[SevenNet-l3i5 (machine-learned potential)] NiAl (nickel monoaluminide) (space group R-3m, rhombohedral), +4.5% biaxial strain in (0001), no Poisson relaxation: ΔE vs. the undeformed cell = 46.68 meV per atom, half-trace of the in-plane stress tensor (compression negative) = 11.67 GPa
[PBEsol] HfSnO4 (space group Pmmn, orthorhombic): heat of formation = -2.64 eV atom⁻¹
[PW91] MnP-type nickel germanide: near-Fermi-level density of states (DOS, window half-width ≈ 0.4 eV) = 0.343 states/eV per atom
[HSE06] Rb4GaNbF12 (space group P-3m1, trigonal): theoretical smallest direct gap = 5.281 eV
[PBE] InGaAl2Sb4 (space group P-4m2, tetragonal): heat of formation = -0.15 eV atom⁻¹
[GLLB-SC] rock-salt lithium bromide (space group Fm-3m, cubic): electron effective mass m* = 0.37 m0
[PBEsol] CoNi2CuAl4 (space group Pmmm), -1.5% uniaxial strain along [001]: volume per atom = 11.8 A^3/atom
[PET-OMat-S+D3(BJ) (machine-learned potential)] Sc3GaN4 (space group R-3m), +0.75% uniaxial strain along [11-20]: ΔE vs. the undeformed cell = 0.598 meV per atom, σ (uniaxial, tension positive) = 2.337 GPa
[PBEsol] MoO2Br2 (molybdenum dibromide dioxide), free-standing 2D crystal, strained +0.5% along both in-plane axes: IP = 6.98 eV
[r²SCAN+rVV10] HfSnSe3Te (space group P3m1, trigonal): near-Fermi-level density of states (DOS, window half-width ≈ 0.2 eV) = 0.099 states/eV per atom
[PBE] Y2ScAlN4 (space group R-3m, rhombohedral): volume per atom = 12.4 A^3/atom
[SCAN] GaBP2 (space group P3m1): theoretical smallest direct gap = 1.321 eV
[PBE] AlWCo6 (space group P-6m2, hexagonal): crystal density = 10.14 g/cc, mean nearest-neighbor separation = 2.502 angstrom, a = 5.095 angstrom, c lattice constant = 4.112 angstrom, ⟨d_NN⟩ (Al site, 12-fold coordination) = 2.539 angstrom
[PBEsol] ZrTaC2 (space group Pmm2), -1.5% biaxial strain in the (001) plane (remark: doubtful): ΔE vs. the undeformed cell = 10.57 meV per atom
[r2SCAN] tetragonal perovskite SrTaNO2 (remark: doubtful: it includes the strain energy of another functional's geometry): heat of formation = -2.66 eV atom⁻¹
[PBEsol] cubic Laves phase LuAl2 (space group Fd-3m): volume per atom = 18.9 A^3/atom
[PBEsol] KClF2 (space group R-3m): Voigt–Reuss–Hill shear modulus = 6.98 GPa, Young's modulus (Voigt–Reuss–Hill average) = 19.02 GPa, C11 = 25.45 GPa, C12 = 18.95 GPa, C13 = 18.82 GPa
[PBE] La2RuAlO6 (space group P4/mmm, tetragonal): heat of formation = -2.66 eV atom⁻¹
[SevenNet-l3i5 (machine-learned potential)] NbRu3O8 (space group Cmmm, orthorhombic): bulk elastic modulus = 250 GPa
[PBEsol+U] SrPbRu2O6 (space group Fm-3m, cubic), cell parameters taken from SrCaRu2O6: near-Fermi-level density of states (DOS, window half-width ≈ 0.2 eV) = 0.507 states/eV per atom, spin polarization near the Fermi level = 14.69 %, largest atomic spin magnetic moment = 1.156 μB
[PBEsol] CaCd2Sb2 (space group P-3m1, trigonal): lowest ω_opt(Γ) (< 0 if imaginary) = 43.58 cm^-1
[PET-OMAD-S (machine-learned potential)] AuZr2 (space group I4/mmm, tetragonal): volume per atom = 20.5 A^3/atom; vs observed: volume 20.52 Å³/atom (diffraction)
[PBE+U] EuYIr2As4 (space group Immm): a = 4.413 angstrom, lattice constant b = 8.830 angstrom, c lattice constant = 16.42 angstrom
[PBE] Hg2CuSn (space group Fm-3m, cubic): ⟨ρλ⟩ (orientational average) = 7.765 10⁻¹⁶ Ω m²
[r²SCAN+rVV10] K2SnBr6 (potassium hexabromostannate) (space group P21/c, monoclinic), biaxial ε_∥ = -1.5%, (001) plane: electron effective mass m* = 0.62 m0
[PET-OMat-S (machine-learned potential)] CdPbS2 (space group P4/mmm, tetragonal): heat of formation = -0.46 eV atom⁻¹
[revPBE] Cs2SnI6 (cesium hexaiodostannate(IV)) (space group Fm-3m, cubic): theoretical bandgap = 0.63 eV
[PBE] ScAl3O6 (space group Pm, monoclinic), cell parameters taken from GaAl3O6: electron effective mass m* = 0.45 m0
[r2SCAN] CrFe3Si4 (space group R3): near-Fermi-level density of states (DOS, window half-width ≈ 0.2 eV) = 0.610 states/eV per atom, spin polarization near the Fermi level = -44.49 %, largest atomic spin magnetic moment = 1.618 μB
[PBE] PtNi3Al4 (space group P4/mmm), +2% biaxial strain in the (100) plane: near-Fermi-level density of states (DOS, window half-width ≈ 0.2 eV) = 0.418 states/eV per atom, ΔE vs. the undeformed cell = 3.987 meV per atom, half-trace of the in-plane stress tensor (compression negative) = 2.384 GPa
[PBE] Ruddlesden-Popper Ba2ZrO4 (remark: without LO-TO splitting): highest optical phonon frequency at Γ = 512 cm^-1
[SevenNet-l3i5+D3(BJ) (machine-learned potential)] HfZr2TiO8 (space group I-42m, tetragonal), -3% [100] uniaxial strain: ΔE vs. the undeformed cell = 8.497 meV per atom, σ (uniaxial, tension positive) = -7.957 GPa